Within PET-OMat-S (machine-learned potential), monoclinic Co3Sn3Si [Cm, monoclinic] is found to have an isotropic shear modulus μ (Hill approximation) of 40.63 GPa, an E_VRH of 106.4 GPa, a VRH Poisson's ratio of 0.309, a speed of sound (longitudinal, polycrystalline) of 4.335 km/s, a polycrystalline transverse sound velocity of 2.279 km/s and an elastic-constant Debye temperature T_D of 295.0 K.

tetragonal ordered Ga0.5Al0.5Sb [P-4m2, tetragonal] was studied in MACE-MPA-0+D3(BJ) (machine-learned potential), where its isotropic shear modulus μ (Hill approximation) equals 26.13 GPa, its E_VRH equals 68.18 GPa, its elastic tensor component C11 equals 101.2 GPa, its elastic tensor component C12 equals 26.39 GPa, its elastic tensor component C13 equals 47.32 GPa and its elastic tensor component C33 equals 78.41 GPa.

YSc2InN4 [I4/mmm] was studied in DFT (r2SCAN), where its isotropic shear modulus μ (Hill approximation) equals 125.7 GPa, its E_VRH equals 309.1 GPa, its elastic tensor component C11 equals 337.6 GPa, its elastic tensor component C12 equals 104.3 GPa and its elastic tensor component C13 equals 123.8 GPa.

Within PET-OMAD-S (machine-learned potential), rock-salt NbC [Fm-3m] is found to have an isotropic shear modulus μ (Hill approximation) of 133.9 GPa, an E_VRH of 343.7 GPa, an elastic tensor component C11 of 535.1 GPa, an elastic tensor component C12 of 129.5 GPa, an elastic tensor component C44 of 100.8 GPa and a VRH Poisson's ratio of 0.284. In the lab, NbC (Fm-3m) shows a shear modulus of 198 GPa (room-temperature experiment of Brown et al. 1966), a Young's modulus of 429 GPa (polycrystal, 300 K, nanoindentation), a C11 of 620 GPa (rock salt, single crystal), a C12 of 200 GPa (rock salt, single crystal), a C44 of 150 GPa (rock salt, single crystal) and a Poisson's ratio of 0.21 (fcc).

Nb4BCTe2 [P-3m1] was studied in SevenNet-0 (machine-learned potential), where its isotropic shear modulus μ (Hill approximation) equals 52.03 GPa, its E_VRH equals 139.5 GPa, its elastic tensor component C11 equals 214.1 GPa, its elastic tensor component C12 equals 123.9 GPa, its elastic tensor component C13 equals 99.62 GPa and its elastic tensor component C33 equals 242.9 GPa.

Within PBE+D3(BJ), trigonal ordered SbTe0.5Se0.5 [P3m1, trigonal] (in the Bi2TeSe lattice) is found to have an isotropic shear modulus μ (Hill approximation) of 17.90 GPa, an E_VRH of 41.78 GPa, an elastic tensor component C11 of 66.34 GPa, an elastic tensor component C12 of 13.49 GPa, an elastic tensor component C13 of 11.21 GPa and an elastic tensor component C33 of 18.50 GPa.

tetragonal Fe2PtNi [I4/mmm, tetragonal] was studied in PET-OMat-S (machine-learned potential), where its isotropic shear modulus μ (Hill approximation) equals 130.9 GPa, its E_VRH equals 255.6 GPa, its elastic tensor component C11 equals 187.1 GPa, its elastic tensor component C12 equals 61.68 GPa, its elastic tensor component C13 equals 18.66 GPa and its elastic tensor component C33 equals 167.2 GPa.

monoclinic AlGaSnO5 [P2/m, monoclinic] was studied in SevenNet-l3i5 (machine-learned potential), where its isotropic shear modulus μ (Hill approximation) equals 69.82 GPa, its E_VRH equals 181.3 GPa, its VRH Poisson's ratio equals 0.298, its speed of sound (longitudinal, polycrystalline) equals 6.804 km/s, its polycrystalline transverse sound velocity equals 3.649 km/s and its elastic-constant Debye temperature T_D equals 534.5 K.

Within PET-MAD-S 1.6+D3(BJ) (machine-learned potential), Al4As3Sb [Amm2] is found to have an isotropic shear modulus μ (Hill approximation) of 35.92 GPa, an E_VRH of 90.76 GPa, a VRH Poisson's ratio of 0.263, a Vickers hardness predicted by an empirical model of 5.424 GPa, a speed of sound (longitudinal, polycrystalline) of 5.349 km/s and a polycrystalline transverse sound velocity of 3.032 km/s.

trigonal Tl2CO [P3m1, trigonal] was studied in SevenNet-l3i5 (machine-learned potential), where its isotropic shear modulus μ (Hill approximation) equals 25.22 GPa, its E_VRH equals 67.36 GPa, its elastic tensor component C11 equals 109.7 GPa, its elastic tensor component C12 equals 58.79 GPa, its elastic tensor component C13 equals 46.10 GPa and its elastic tensor component C33 equals 96.35 GPa.

Within SevenNet-0 (machine-learned potential), B20 cobalt monosilicide is found to have an isotropic shear modulus μ (Hill approximation) of 96.53 GPa, an E_VRH of 251.0 GPa, an elastic tensor component C11 of 337.5 GPa, an elastic tensor component C12 of 145.3 GPa and an elastic tensor component C44 of 96.83 GPa. As measured, it has a C11 of 345.3 GPa (single crystal, 300 K), a C12 of 131.3 GPa (single crystal, 300 K) and a C44 of 115.9 GPa (single crystal, 300 K).

zincblende magnesium selenide [F-43m, cubic] was studied in SevenNet-0 (machine-learned potential), where its isotropic shear modulus μ (Hill approximation) equals 19.91 GPa, its E_VRH equals 52.45 GPa, its elastic tensor component C11 equals 63.61 GPa, its elastic tensor component C12 equals 39.96 GPa, its elastic tensor component C44 equals 28.22 GPa and its VRH Poisson's ratio equals 0.317.